DFT results

[r2SCAN+rVV10] HfSnO3 in R3m: V/N = 14.2 Å3/atom
[r2SCAN+rVV10] rhombohedral InGaAsP in R3m: V/N = 24.0 Å3/atom
[HSE06] monoclinic BaWO3F2 in P21: V/N = 16.8 Å3/atom
[r2SCAN] KHg2AlTe4 in P3121: V/N = 36.3 Å3/atom
[r2SCAN] orthorhombic SiO2 (silicon(IV) oxide) in Immm: V/N = 22.0 Å3/atom; vs expt.: SiO2 (P3221): volume = 12.54 Å³/atom (diffraction)
[HSE06] orthorhombic SiF2 (silicon(II) fluoride) in Cmcm: V/N = 19.5 Å3/atom
[r2SCAN] orthorhombic Tl2Ta2SiBAsO12 in P212121: V/N = 13.4 Å3/atom
[r2SCAN] hexagonal ZrZn2 in P63/mmc: V/N = 16.6 Å3/atom; vs expt.: ZrZn2 (Fd-3m): volume = 16.86 Å³/atom (diffraction)
[r2SCAN] YI2 in R3m: V/N = 37.8 Å3/atom
[r2SCAN] orthorhombic MnCoP4 in P21212: V/N = 12.8 Å3/atom
[r2SCAN+U] orthorhombic Mn2HF3 in C222: V/N = 14.0 Å3/atom
[r2SCAN] orthorhombic Cu3Si (tricopper silicide) in Pmmn: V/N = 11.6 Å3/atom
[r2SCAN] CsCl-type nickel monoaluminide: V/N = 11.7 Å3/atom; vs expt.: volume = 11.96 Å³/atom (diffraction)
[PBEsol] YSb in Cmcm: V/N = 27.2 Å3/atom; vs expt.: YSb (Fm-3m): volume = 29.28 Å³/atom (diffraction)
[r2SCAN] Ag3Au2In in Pmmm: V/N = 18.1 Å3/atom
[r2SCAN+rVV10] rhombohedral InAsSe3 in R3m: V/N = 24.2 Å3/atom
[HSE06] MgAs2O6 in P42/mnm: V/N = 9.3 Å3/atom
[optB86b-vdW] (NH4)3PbBiGe2Te4F4 in R3m: V/N = 16.1 Å3/atom
[HSE06] trigonal WMo2O6 in P-31m: V/N = 10.8 Å3/atom
[PBEsol] Y3AlB in Pm-3m: V/N = 24.3 Å3/atom
[r2SCAN] Rb3TbF6 in I4/mmm: V/N = 23.8 Å3/atom
[PBEsol] orthorhombic NbCoB4 in Cmmm: V/N = 8.2 Å3/atom
[PBEsol] cubic Sc6Zr2C6NH in Fm-3m: V/N = 12.3 Å3/atom
[r2SCAN] tetragonal Ag2CdGeTe4 in I-42m: V/N = 32.3 Å3/atom
[MS2] orthorhombic DyTiO2N in Pna21: V/N = 11.3 Å3/atom
[r2SCAN] hexagonal Sc2BeSi3 in P6/mmm: V/N = 15.7 Å3/atom
[vdW-DF-cx] trigonal Na5Ca2LaN2 in P3m1: V/N = 29.1 Å3/atom
[HSE06+D3] rhombohedral NaSnAs in R3m: V/N = 26.0 Å3/atom
[r2SCAN] trigonal CrNiSb2 in P-3m1: V/N = 19.2 Å3/atom
[r2SCAN+rVV10] tetragonal K5MnZrNbO5F6 in P-421m: V/N = 15.1 Å3/atom
[rev-vdW-DF2] α-zirconium nitride iodide in Pmmn: V/N = 24.3 Å3/atom
[r2SCAN] rhombohedral Mg3GaN3 in R3m: V/N = 12.1 Å3/atom